compound, space group, case, method, remark, result, measured
MgCo2F8, I422, -, r2SCAN meta-GGA, -, largest spin moment on one atom 3.150 μB, -
ordered Cd0.5Hg0.5Se, P-4m2, ε_biax = -0.5% in the (001) plane, DFT (PBEsol), -, lowest optical phonon at the zone centre (negative if imaginary) 25.24 cm⁻¹, -
RuHfPb2O6, I4/m, -, revTPSS, doubtful: it includes the strain energy of another functional's geometry, formation energy -1.80 eV/atom, -
rock-salt InN, Fm-3m, -, DFT (PBE), -, bulk modulus 149 GPa, bulk modulus = 170 GPa
Cs2PNO6, Pm, ε_biax = +1% in the (100) plane, DFT (PBEsol), -, lattice constant a 5.031 Å; lattice constant b 6.063 Å; lattice constant c 7.766 Å; density 2.996 g/cm³; mean distance to the nearest neighbour 1.702 Å; shortest distance from Cs to its first shell of neighbours 2.995 Å, -
ordered Ba0.75Ca0.25Cl2, Pm-3m, -, DFT (PBE), -, bulk modulus 31 GPa, -
NbTaN2, P-6m2, P-6m2 order with 25% unlike pairs, r2SCAN meta-GGA, -, lattice constant a 2.946 Å; lattice constant c 5.768 Å; density 11.56 g/cm³; mean distance to the nearest neighbour 2.227 Å, -
TiCo, Pm-3m, keeping the CoFe lattice, EAM (force field), -, bulk modulus 349 GPa, unstrained TiCo (Pm-3m): bulk modulus = 154 GPa